DFT results

the orthorhombic Cu2AgPt (110) surface (space group No. 25) (4.4 Å thick) was studied in EAM (force field) (remark: doubtful), where its specific surface energy equals 1.56 J/m².
A neutral aluminum-site vacancy (VAl) in orthorhombic AlLiBr4 (space group No. 65) (48-atom supercell, elemental reference states) was studied in PBEsol, where its defect formation energy equals 6.53 eV.
Within revPBE+U, the γ-CuBr (110) surface (11.8 Å thick) (remark: doubtful: the cells may differ in a second way, such as a distortion that only some of them made, so their differences needn't come from the stated change) is found to have a VBM depth below vacuum of 5.71 eV.
Neutral antisite gallium on the arsenic sublattice (GaAs) (site 6 of 8) in trigonal AlGaAs2 (space group No. 156) (48-atom supercell, elemental reference states) was studied in r2SCAN, where its defect formation energy equals 2.65 eV.
the monoclinic Ta3Ge4Si2 (001) surface (space group No. 5) (6.7 Å thick) was studied in optB88-vdW, where its N(E) within ~0.2 eV of E_F equals 0.897 states/eV per atom.
Within LDA, the trigonal Sr2H3I (11-20) surface (space group No. 164) (10.6 Å thick) is found to have a VBM depth below vacuum of 3.80 eV.
A neutral titanium-site vacancy (VTi) (3-fold site) in rhombohedral Ti8C5 (space group No. 166) (Ti-rich environment, 26 atoms per supercell) was studied in PBEsol, where its defect formation energy equals 4.88 eV.
Within r2SCAN+D3(BJ), a sheet of In2TeSe (space group R3m) (1 layer) is found to have a directionally averaged hole effective mass (harmonic mean) of 0.239 m0.
As measured, SiC (cubic, F-43m) has an ionisation energy of 7 eV (photoemission threshold). The (100) surface of SiC (space group C2/m) (19.9 Å film) was studied in HSE06, where its VBM depth below vacuum equals 4.54 eV.
Within PBEsol, the rhombohedral PdFe (10-10) surface (space group No. 166) (4.6 Å thick) is found to have a specific surface energy of 1.95 J/m².
The (11-20) surface of SnSi4C3Ge2 (space group P3m1) (6.9 Å film) was studied in PBEsol, where its E_vac − E_F equals 4.34 eV.
Ru3Co4 (space group C2/m) was studied in PET-OMat-S (machine-learned potential), where its Hill-averaged shear modulus G_H equals 129.6 GPa, its Hill Young's modulus E_H equals 312.5 GPa, its Poisson's ratio ν_H in the Hill approximation equals 0.206, its longitudinal sound velocity v_l (polycrystalline) equals 5.732 km/s, its aggregate shear-wave velocity V_S equals 3.489 km/s and its Debye temperature derived from elastic moduli equals 501.0 K.
A slab model of the (010) surface of Ni4GeSi (roughly 10 angstroms thick, using the ordered phase's crystallographic axes, outermost germanium atoms replaced by platinum) was studied in LDA, where its N(E) within ~0.2 eV of E_F equals 0.725 states/eV per atom.
the trigonal SnSi2CGe2 (11-20) surface (space group No. 156) (7.6 Å thick) was studied in PBEsol, where its E_vac − E_F equals 4.62 eV.
As measured, unstrained LiF2H (CsCl2I type, R-3m) has a = 3.003, c = 13.186 Å. Within PBE, rhombohedral LiF2H (space group No. 166) ((0001) biaxial strain ε_∥ = -2%, ordered-cell indexing) is found to have an a-axis length of 2.970 angstrom and a c-axis lattice parameter of 13.33 angstrom.
Neutral carbon at an interstitial site (C_i) in cubic PtBaP (space group No. 198) (24-atom supercell, elemental reference states) was studied in PET-OMat-S (machine-learned potential), where its defect formation energy equals 2.34 eV.
rhombohedral PbSiGe2 (space group No. 160) was studied in MACE-MPA-0 (machine-learned potential), where its average volume per atom equals 26.4 Å^3/atom.
Within PBE, the cubic AlZnPd (110) surface (space group No. 216) (6.2 Å thick) is found to have a N(E) within ~0.2 eV of E_F of 0.359 states/eV per atom.
Within PET-OMAD-S (machine-learned potential), tetragonal Nb2NaKO6 (space group No. 123) (remark: doubtful: the cell and its end members may not have kept one structure) is found to have an enthalpy of mixing ΔH_mix from the P4/mbm end members NaNbO3 and KNbO3 of 8.000 meV atom⁻¹.
When NiSi2 (Fm-3m) is measured, the work function is 5.03 eV. Within r2SCAN, the fluorite-type NiSi2 (111) surface (9.4 Å thick) is found to have an E_vac − E_F of 4.63 eV.
Li substituting for Mg (site 2 of 2) in Mg4GeSnO8 (space group P3m1) (1 in 8) was studied in LDA, where its ΔE_sub equals 4.53 eV.
orthorhombic Sn2Cu12SiGe (space group No. 42) was studied in PET-MAD-S 1.6 (machine-learned potential), where its ΔE_f equals 0.01 eV per atom.
Within LDA, tetragonal InScY2N4 (space group No. 139) is found to have a calculated lowest direct bandgap of 0.361 eV.
A nitrogen-on-oxygen substitution (NO) in cubic AlCsO2 (space group No. 227) (sublattice concentration 1/16) was studied in LDA, where its a-axis length equals 8.084 angstrom, its ⟨d⟩ from the doped site to its 2 NNs equals 1.821 angstrom and its volume change per atom equals 0.941 %.
The (110) surface of Co2Pd (space group I4/mmm) (9.4 Å film) was studied in MEAM (force field), where its specific surface energy equals 2.15 J/m².
Within MS2, orthorhombic VNbAg2K4S8 (space group No. 22) (remark: doubtful: it includes the strain energy of another functional's geometry) is found to have an enthalpy of mixing ΔH_mix from the Fddd end members K2AgVS4 and K2AgNbS4 of 0.884 meV atom⁻¹.
Within PW91, the hexagonal SnPb3 (0001) surface (space group No. 194) (14.1 Å thick) is found to have a N(E) within ~0.2 eV of E_F of 0.739 states/eV per atom.
Experimentally, VC (Fm-3m) has a mean surface energy of 1.35 J/m². Within PBEsol, the rocksalt VC (001) surface (space group No. 225) (4.2 Å thick) (remark: doubtful: it includes the strain energy of another functional's geometry) is found to have a specific surface energy of 1.71 J/m².
LiRuGa2 (space group Fm-3m) was studied in LDA, where its N(E) within ~0.4 eV of E_F equals 0.434 states/eV per atom.
In experiments on undoped BaZrO3 (perovskite, Pm-3m), the band gap is 5.0 eV (powder, optical spectroscopy). Pb substituting for Ba in cubic BaZrO3 (space group Pm-3m) (1 in 7) was studied in optB88-vdW, where its calculated largest energy gap near the Fermi level equals 3.315 eV and its calculated gap between the highest occupied and lowest unoccupied levels equals 3.315 eV.
Within r2SCAN, the (10-10) surface of TaNb2N3 (space group R32) (4.4 Å film) is found to have an E_vac − E_F of 3.96 eV.
An indium-on-zinc substitution (InZn) in rhombohedral Sn2ZnCdO6 (space group No. 146) (sublattice concentration 1/4) was studied in MACE-MPA-0 (machine-learned potential), where its ΔE_sub equals -0.42 eV.